First-principles data

formula; space group; method; remark; result; experiment
monoclinic B2S3; -; r²SCAN+rVV10; -; "unit-cell parameter a 3.961 Å; b-axis lattice constant 10.724 Å; length of lattice vector c 18.718 Å; lattice parameter β 97.88 degrees"; -
TaCl4; No. 12; LDA; -; "unit-cell parameter a 11.387 Å; b-axis lattice constant 6.652 Å; length of lattice vector c 8.001 Å; lattice parameter β 131.92 degrees"; a = 11.898, b = 6.775, c = 8.145 Å (diffraction cell quoted from ICSD 402406, on the paper's own axes)
cubic KMnF3; -; LDA; -; unit-cell parameter a 4.078 Å; a = 4.19 Å (perovskite, 298 K, cubic or pseudocubic cell)
LuCo3; No. 166; rev-vdW-DF2; -; "unit-cell parameter a 4.881 Å; length of lattice vector c 23.918 Å"; a = 4.955, c = 24.101 Å (PuNi3 type, X-ray diffraction)
cerussite (PbCO3); Pnma; LAK; -; "unit-cell parameter a 6.191 Å; b-axis lattice constant 5.225 Å; length of lattice vector c 8.646 Å"; a = 6.141, b = 5.179, c = 8.492 Å (diffraction, on the paper's own axes)
LiNO3; R-3c; revPBE+D3; -; "unit-cell parameter a 4.729 Å; length of lattice vector c 15.214 Å"; a = 4.692, c = 15.22 Å
Ca5(BO3)3F; No. 8; PBE+D3; -; "unit-cell parameter a 8.129 Å; b-axis lattice constant 16.077 Å; length of lattice vector c 3.533 Å; lattice parameter β 100.70 degrees"; a = 8.129, b = 16.051, c = 3.539 Å (diffraction structure determination, on the paper's own axes)
K2Ce(PO4)2; No. 141; optB88-vdW; -; "unit-cell parameter a 6.891 Å; length of lattice vector c 17.756 Å"; a = 7.032, c = 16.68 Å (diffraction)
orthorhombic perovskite SrHfO3; No. 62; PBE+D3; -; "unit-cell parameter a 5.811 Å; b-axis lattice constant 8.175 Å; length of lattice vector c 5.771 Å"; a = 4.069 Å (perovskite, pseudocubic one-formula cell, on the paper's own axes)
RbAg2SbS4; No. 154; rVV10; -; "unit-cell parameter a 6.706 Å; length of lattice vector c 16.791 Å"; a = 6.63, c = 16.7 Å (diffraction)
Bi2ZnB2O7; No. 32; r²SCAN+D3; -; "unit-cell parameter a 10.789 Å; b-axis lattice constant 10.947 Å; length of lattice vector c 4.892 Å"; a = 10.823, b = 11.016, c = 4.884 Å (293 K, diffraction, on the paper's own axes)
half-Heusler MnNiSb; F-43m; revPBE+D3; D3 may have made this false; unit-cell parameter a 5.819 Å; a = 5.92 Å (diffraction)
RuIn3; No. 136; PBE; -; "unit-cell parameter a 7.088 Å; length of lattice vector c 7.363 Å"; a = 6.995, c = 7.236 Å (powder X-ray diffraction)
CsCl-type YCu; -; PBE+D3; -; unit-cell parameter a 3.428 Å; a = 3.476 Å
TiCl4; No. 14; LAK; -; "unit-cell parameter a 9.574 Å; b-axis lattice constant 6.398 Å; length of lattice vector c 9.587 Å; lattice parameter β 102.01 degrees"; -
orthorhombic SiP; No. 36; rVV10; -; "unit-cell parameter a 3.559 Å; b-axis lattice constant 20.797 Å; length of lattice vector c 13.665 Å"; a = 3.526, b = 20.563, c = 13.666 Å (single crystal, 293 K, single-crystal X-ray diffraction, on the paper's own axes)